At the HSE level, Ho4 S4 Te3 [C2/m, no. 12] (remark: 4f levels left out) shows a calculated bandgap of 2.04 eV.
According to HSE, P2 S6 Zn2 [C2/m, no. 12] has a calculated bandgap of 3.18 eV. Experimentally, it has an optical gap of 3.3 eV (taking the gap as direct, at room temperature, from a Tauc plot of absorption, on a single crystal).
According to HSEsol, In2GeS [I-42d] has a calculated bandgap of 0.67 eV.
At the HSE level, La7Nb24VO72 [P1] shows a calculated bandgap of 2.56 eV.
According to HSE, Ga1 Mg2 N4 P1 [I-4, no. 82] has a calculated bandgap of 4.60 eV.
According to DD-RSH-CAM with spin-orbit coupling, YS2 [C2/m] has a calculated bandgap of 3.24 eV.
At the HSE level, Ga15 Ru1 Si8 Te8 [C2, no. 5] shows a calculated bandgap of 0.00 eV.
At the HSE level, Ga2 P1 Sb1 [P-4m2, no. 115] shows a calculated bandgap of 0.82 eV.
At the HSE level, the potassium cadmium chloride KCdCl3 [Pnma, no. 62] shows a calculated bandgap of 5.05 eV.
At the r2SCANh level, Ag16 Be7 Ge8 S32 V1 [I-4, no. 82] shows a calculated bandgap of 0.78 eV.
According to HSE06+D3, the magnesium indium gallium telluride MgInGaTe4 [I-4, no. 82] has a calculated bandgap of 2.00 eV.
At the HSE level, Zr3Pd [Cmcm] shows a calculated bandgap of 0.00 eV.
According to HSE, the rubidium zinc scandium telluride RbZnScTe3 [Cmcm, no. 63] has a calculated bandgap of 1.73 eV.
At the r2SCANh level, Ca7 O48 Pd8 Sn1 Te8 [P-1, no. 2] shows a calculated bandgap of 1.69 eV.
At the r2SCAN+rVV10 level, CrI2Cl [C2/m] shows a calculated bandgap of 1.20 eV.
At the GW (G0W0 from r2SCAN) level, the strontium hafnium oxide Sr2Hf3O8 [C2/m, no. 12] (start: r²SCAN) shows a calculated bandgap of 6.75 eV.
According to HSE, the bismuth iron niobium oxide Bi3FeNb12O36 [P1, no. 1] has a calculated bandgap of 3.20 eV.
According to r²SCAN, the praseodymium magnesium silicide PrMgSi2 [I4_1/amd, no. 141] (remark: 4f levels left out) has a calculated bandgap of 0.00 eV.
At the HSE level, O28 Si8 Ta1 Y7 [P1, no. 1] shows a calculated bandgap of 1.90 eV.
At the HSE level, MgCN2 [I-42d] shows a calculated bandgap of 5.46 eV.
According to G0W0 with spin-orbit coupling, AgCd2AlS4 [I-42m] has a calculated bandgap of 2.75 eV.
According to HSE, Ge1 O5 Sn1 Sr1 [P-1, no. 2] has a calculated bandgap of 4.42 eV.
According to r2SCAN+rVV10, Ti5RhSb2 [I4/mcm] has a calculated bandgap of 0.00 eV.
According to r2SCAN+D4, the niobium telluride Nb3Te2 [I4/mmm, no. 139] has a calculated bandgap of 0.00 eV.
According to r2SCAN+rVV10, Br1 S1 Ti1 [Pmmn, no. 59] has a calculated bandgap of 0.00 eV.
At the r2SCANh level, Ag2 Cd1 O4 Si1 [I-4, no. 82] shows a calculated bandgap of 1.04 eV.
At the HSE level, the scandium gallium chromium oxide Sc11Ga20CrO48 [P1, no. 1] shows a calculated bandgap of 4.44 eV.
According to an optimally tuned hybrid with spin-orbit coupling, O2 Te1 Y2 [I4/mmm, no. 139] has a calculated bandgap of 2.04 eV.
According to G0W0 with spin-orbit coupling, Cl1 F3 Na1 Sb1 [Pbca, no. 61] has a calculated bandgap of 7.35 eV.
According to r²SCAN, the sodium niobium nitride NaNb15N16 [Fmm2, no. 42] has a calculated bandgap of 0.00 eV.
At the r2SCANh level, 2H-LiNbS2 [P63/mmc] shows a calculated bandgap of 1.23 eV.
According to r²SCAN, the Y-Mn-Sn compound YMnSn2 [C2/m, no. 12] has a calculated bandgap of 0.00 eV.